First-principles data

compound  symmetry  system  theory  remark  result  experimental value
Ta6AgPd3  Amm2  -  r²SCAN  -  lowest optical phonon at the zone centre (negative if imaginary) 63.97 cm⁻¹  -
beta-thorium(IV) chloride  -  -  GGA-PBEsol  -  static dielectric constant 10.0  -
Nb2PtPd3  Pmm2  -  GGA-PBEsol  -  formation energy -0.54 eV per atom  -
SnPb4S2Se3  Imm2  -  PET-OMat-S (machine-learned potential)  -  formation energy -0.53 eV per atom  -
Sr3Al  P4/mmm  -  PET-OMAD-S (machine-learned potential)  -  shear modulus (Hill average) 11.85 GPa; Young's modulus (Hill average) 28.69 GPa; elastic constant C11 34.51 GPa; elastic constant C12 7.55 GPa; elastic constant C13 11.56 GPa; elastic constant C33 20.75 GPa  -
NaVCl6  R-3  -  GGA-PBEsol  doubtful  static dielectric constant 11.7  -
S  Cmme  at 4 GPa  r2SCAN+D3(BJ)  without LO-TO splitting  highest zone-center phonon 762 cm⁻¹  S (Fddd) at ambient pressure: highest zone-centre phonon = 476.8 cm⁻¹ (vibrational spectroscopy below 20 K)
TiSe2 (titanium diselenide)  Pnma  -  GGA-PBEsol  without LO-TO splitting  highest zone-center phonon 291 cm⁻¹  -
VTa2NbC4  Cmmm  -  HSE12s  -  theoretical band gap 0.00 eV  -
KMgCuSe2  P2/c  at 4 GPa  GGA-PBEsol  -  volume 22.1 Å³ per atom  -
Zn3Al  Pm-3m  -  BEEF-vdW  -  volume 15.9 Å³ per atom  -
Na2NiSnTe4  I-4  -  MACE-MPA-0 (machine-learned potential)  without LO-TO splitting  highest zone-center phonon 218 cm⁻¹  -
RuCuAl  Cmcm  -  PBEsol+SOC  -  density of states within about 0.2 eV of the Fermi level 0.760 states/eV per atom  -
MgCd2HgTe4  Pm  pressure: 6 GPa  PBE0  -  theoretical band gap 2.26 eV  -
LiZrRhSn  F-43m  -  MACE-MPA-0 (machine-learned potential)  -  volume 16.7 Å³ per atom  -
LiNbO3-type magnesium metatitanate  R3c  under biaxial strain of +2% in the (10-10) plane  GGA-PBEsol  -  energy relative to the unstrained cell 7.297 meV/atom; mean in-plane stress, positive in tension 5.577 GPa  -
Hf4PtZn  Cmmm  -  GGA-PBEsol  -  lowest optical phonon at the zone centre (negative if imaginary) 53.05 cm⁻¹  -
Mg4NiCu  I422  -  BEEF-vdW  doubtful  density of states within about 0.2 eV of the Fermi level 0.511 states/eV per atom  -
AgZnInS3  Cm  -  r²SCAN  -  electron effective mass 0.15 electron masses  -
CoNi2  I4/mmm  under biaxial strain of -1% in the (001) plane  GGA-PBEsol  without LO-TO splitting  highest zone-center phonon 292 cm⁻¹  -
InGa2P3  Cmc21  -  r²SCAN  -  lowest optical phonon at the zone centre (negative if imaginary) 55.68 cm⁻¹; mean electronic relative permittivity 9.323; long-wavelength refractive index (mean over directions) 3.053  -
Pb4Te4SeS  P2/m  -  r2SCAN+rVV10  -  density 7.768 g/cm³; mean distance to the nearest neighbour 3.022 Å; lattice constant a 7.449 Å; lattice constant b 4.339 Å; lattice constant c 9.656 Å; β of the conventional cell 96.59 °  -
WPtCd  P4/nmm  -  HSE  -  density of states within about 0.2 eV of the Fermi level 0.344 states/eV per atom; shear modulus (Hill average) 49.10 GPa; Young's modulus (Hill average) 133.4 GPa; elastic constant C11 398.5 GPa; elastic constant C12 77.56 GPa; elastic constant C13 79.17 GPa  -
Mg3Al2O6  R3m  -  DFT-LDA  doubtful: it includes the strain energy of another functional's geometry  formation energy -3.14 eV per atom  -